1. cubic Co<sub>2</sub>LiGe (Fm-3m, cubic): PBEsol volume 10.6 Å³ per atom [observed: volume = 11.41 Å³/atom (diffraction)]
2. trigonal CdZn<sub>2</sub>BiSb (P3m1, trigonal), 1/1 superlattice: r2SCAN volume 25.0 Å³ per atom
3. rhombohedral Cd<sub>3</sub>MgS<sub>4</sub> (R3m, rhombohedral): PET-MAD-S 1.6 (machine-learned potential) volume 24.7 Å³ per atom
4. Mo (P6/mmm): PET-OMAD-S (machine-learned potential) volume 15.6 Å³ per atom [observed: Mo (Im-3m): volume = 15.57 Å³/atom (diffraction)]
5. chalcopyrite MgSiP<sub>2</sub>: PBEsol volume 20.7 Å³ per atom [observed: volume = 20.65 Å³/atom (diffraction)]
6. orthorhombic ScNiAl<sub>2</sub> (Cmcm, orthorhombic): r2SCAN volume 15.8 Å³ per atom
7. rhombohedral NbS<sub>2</sub> (R3m, rhombohedral): rVV10 volume 19.7 Å³ per atom
8. tetragonal PdNiSi (P4/nmm, tetragonal): MACE-MPA-0 (machine-learned potential) volume 12.8 Å³ per atom
9. tetragonal CaPtSi (P4/nmm, tetragonal): r2SCAN volume 20.5 Å³ per atom
10. LaYZn2As2O2 (P4mm, #99), superlattice with 1/1 periodicity: SevenNet-l3i5 (machine-learned potential) volume 18.6 Å³ per atom
11. tetragonal YC<sub>2</sub>: PET-OMat-S (machine-learned potential) volume 14.0 Å³ per atom [observed: volume = 13.95 Å³/atom (diffraction)]
12. MnCoFe2Al8 (P4/mmm), 2 + 2 superlattice: PET-OMat-S (machine-learned potential) volume 12.9 Å³ per atom
13. tetragonal Bi<sub>2</sub>VSbO<sub>8</sub> (I-4, tetragonal), 1/1 superlattice: SevenNet-l3i5 (machine-learned potential) volume 13.6 Å³ per atom
14. V3Cr3Sn2 (R32), 1 + 1 superlattice: PBEsol volume 13.9 Å³ per atom
15. wurtzite GeC (P63mc): MACE-MPA-0 (machine-learned potential) volume 12.4 Å³ per atom
16. orthorhombic Li<sub>2</sub>SiTe<sub>3</sub> (Imm2, orthorhombic): PBEsol volume 28.8 Å³ per atom
17. orthorhombic ZrGe (Pnma, orthorhombic): SevenNet-l3i5 (machine-learned potential) volume 19.1 Å³ per atom
18. tetragonal EuFCl (P4/nmm, tetragonal): SevenNet-0 (machine-learned potential) volume 20.1 Å³ per atom
19. orthorhombic MnFeCo<sub>2</sub>Si<sub>2</sub> (Pmc2<sub>1</sub>, orthorhombic), 1/1 superlattice: r2SCAN volume 11.6 Å³ per atom
20. tetragonal Hf<sub>4</sub>CN<sub>2</sub> (I-4m2, tetragonal): r2SCAN volume 13.5 Å³ per atom
21. orthorhombic Ca<sub>2</sub>Al<sub>4</sub>SnGe (Cmmm, orthorhombic): PBEsol volume 20.4 Å³ per atom
22. trigonal Ti<sub>6</sub>SnPb (P-3, trigonal), 3/3 superlattice: r²SCAN+rVV10 volume 18.0 Å³ per atom
23. rhombohedral Hf<sub>4</sub>InGaC<sub>2</sub> (R-3m, rhombohedral), 1/1 superlattice: HSE06 volume 16.9 Å³ per atom
24. cubic Nb<sub>6</sub>AlSb (Pm-3, cubic), 1/1 superlattice: PBEsol volume 17.5 Å³ per atom
25. trigonal CoIr<sub>2</sub>Si<sub>2</sub> (P-3m1, trigonal): HSE06 volume 13.1 Å³ per atom
26. tetragonal LaYCd<sub>6</sub> (P4/mmm, tetragonal), 3/3 superlattice: PBEsol volume 22.9 Å³ per atom
27. tetragonal NiAgIn<sub>4</sub> (P4/nbm, tetragonal), 1/1 superlattice: vdW-DF3-opt1 volume 20.1 Å³ per atom
28. TaCo2 (Fd-3m): SevenNet-0 (machine-learned potential) volume 12.7 Å³ per atom [observed: volume = 12.59 Å³/atom (diffraction)]
29. Ti6TlInN2 (P4/mmm), 1 + 1 superlattice: PBEsol volume 14.3 Å³ per atom
30. tetragonal LaAlY<sub>2</sub>Ag<sub>4</sub> (P4/nmm, tetragonal), 2/2 superlattice: r2SCAN volume 22.8 Å³ per atom
31. orthorhombic TiPtSi<sub>2</sub> (Cmcm, orthorhombic): PBEsol volume 15.2 Å³ per atom
32. rhombohedral CsRbBr<sub>2</sub>Cl<sub>4</sub> (R-3m, rhombohedral), 2/2 superlattice: SevenNet-l3i5 (machine-learned potential) volume 35.2 Å³ per atom